{"formula": "BaMg2P2O8", "sg": "P-3", "xc": "r2SCAN meta-GGA", "density [g/cc]": 3.134, "mean distance to the closest neighbouring atom [Å]": 1.683, "unit-cell edge length a [Å]": 5.339, "lattice parameter c [Å]": 8.069, "mean distance between the barium site and the 6 closest atoms [Å]": 2.780}
{"formula": "Ta4Cr3", "sg": "P6/mmm", "case": "+3.6% uniaxial strain along [0001]", "xc": "r2SCAN meta-GGA", "softest optical mode frequency at q = 0 (negative if unstable) [cm^-1]": 101.8}
{"formula": "tetragonal Bi2O2Te", "sg": "I4/mmm", "case": "+3% strain along [001], no Poisson relaxation", "xc": "r2SCAN meta-GGA", "electronic density of states near the Fermi level (within about 0.2 eV) [states/eV per atom]": 0.052, "strain energy Es [meV atom⁻¹]": 5.901, "uniaxial stress (+ tensile, − compressive) [GPa]": 2.995}
{"formula": "SrLa2", "sg": "I4/mmm", "xc": "DFT-LDA", "cell volume per atom [A^3/atom]": 36.7}
{"formula": "Zr2Pt2GaSb", "sg": "I-42d", "xc": "DFT (PBEsol)", "remark": "doubtful", "me* [mₑ]": 0.95}
{"formula": "trigonal Br6IrLiNa2", "sg": "P-3m1", "xc": "r2SCAN meta-GGA", "density [g/cc]": 4.027, "mean distance to the closest neighbouring atom [Å]": 2.620, "unit-cell edge length a [Å]": 7.277, "lattice parameter c [Å]": 6.515, "mean distance between the sodium site and the 18 closest atoms [Å]": 4.007}
{"formula": "hexagonal CSi3", "sg": "P-6m2", "case": "+1.5% biaxial strain parallel to (0001)", "xc": "GFN1-xTB (tight binding)", "cell volume per atom [A^3/atom]": 16.7}
{"formula": "orthorhombic HgMg3S2Se2", "sg": "Pmm2", "xc": "r2SCAN meta-GGA", "remark": "doubtful", "mh* (harmonic average over directions) [mₑ]": 0.798}
{"formula": "orthorhombic Ag2CdGeS2Te2", "sg": "Fmm2", "xc": "DFT (PBEsol)", "softest optical mode frequency at q = 0 (negative if unstable) [cm^-1]": 18.39}
{"formula": "tetragonal GaLa2MgN", "sg": "P4/mmm", "xc": "HSE06 hybrid DFT", "single-crystal elastic constant C33 [GPa]": 109.5, "single-crystal elastic constant C44 [GPa]": 63.15, "polycrystalline Poisson's ratio ν (Hill average)": 0.225, "polycrystalline longitudinal sound velocity [km/s]": 5.031, "transverse wave speed cT in a polycrystalline solid [km/s]": 2.996, "Debye temperature derived from elastic moduli [K]": 348.8}
{"formula": "cubic AlLu3", "sg": "Pm-3m", "xc": "DFT (PBEsol)", "bulk modulus B0 [GPa]": 60}
{"formula": "hexagonal Al3Ir2Lu", "sg": "P6/mmm", "xc": "BLYP", "computed E_gap [eV]": 0.00}
{"formula": "hexagonal LaO3Tl", "sg": "P63/mmc", "xc": "HSE06 hybrid DFT", "computed minimum direct energy gap [eV]": 2.977, "mh* (harmonic average over directions) [mₑ]": 2.966, "modulus of rigidity (Hill average) [GPa]": 45.08, "polycrystalline Young's modulus (Hill) [GPa]": 121.2, "single-crystal elastic constant C11 [GPa]": 195.3, "single-crystal elastic constant C12 [GPa]": 97.63}
{"formula": "hexagonal PbPt2Sn", "sg": "P-6m2", "xc": "HISS", "computed E_gap [eV]": 0.00}
{"formula": "hexagonal GeNiY", "sg": "P63/mmc", "xc": "HSE06 hybrid DFT", "electronic density of states near the Fermi level (within about 0.2 eV) [states/eV per atom]": 0.624}
{"formula": "trigonal GaInSe2", "sg": "P3m1", "case": "at a pressure of 2 GPa", "xc": "HSE06+D3", "relative change in volume ΔV/V0 [%]": -6.829}
{"formula": "RuPt3Ni2", "sg": "P3m1", "xc": "r2SCAN meta-GGA", "cell volume per atom [A^3/atom]": 13.8}
{"formula": "orthorhombic CMgN2", "sg": "Pnma", "xc": "DFT-LDA", "remark": "doubtful: it includes the strain energy of another functional's geometry", "E − E(P63/mmc) [meV atom⁻¹]": 25.86}
{"formula": "kotulskite (PdTe)", "sg": "P63/mmc", "case": "+2.4% biaxial strain parallel to (10-10)", "xc": "DFT (PBEsol)", "electron-phonon resistivity at 300 K [μΩ·cm]": 25.2, "measured": "unstrained PdTe (NiAs-type hexagonal, P63/mmc): resistivity = 61.7 μΩ cm (single crystal, 300 K, four-probe resistivity)"}
{"formula": "hexagonal AuZn4Zr", "sg": "P6/mmm", "case": "-0.8% biaxial strain parallel to (11-20)", "xc": "r2SCAN+SOC", "electronic density of states near the Fermi level (within about 0.2 eV) [states/eV per atom]": 0.378}
{"formula": "tetragonal Mg2PRh2", "sg": "P4/mbm", "xc": "PET-OMat-S (machine-learned potential)", "formation enthalpy [eV atom⁻¹]": -0.59}
{"formula": "Al4P2AsSb", "sg": "R3m", "xc": "PET-OMat-S (machine-learned potential)", "bulk modulus B0 [GPa]": 66}
{"formula": "cubic CdInNiPd", "sg": "F-43m", "xc": "DFT (PBEsol)", "formation enthalpy [eV atom⁻¹]": -0.26}
{"formula": "cubic CsK2Sb", "xc": "HSE06 hybrid DFT", "computed E_gap [eV]": 1.60, "measured": "band gap = 1.0 eV"}